Simulation summary

Compound & Space group & lab value & Method & Bulk modulus K [GPa] \\
\hline
CsCl-type AgLa & Pm$\bar{3}$m & bulk modulus = 48.9 GPa (270 K, from measured elastic constants) & DFT-PBEsol & 58 \\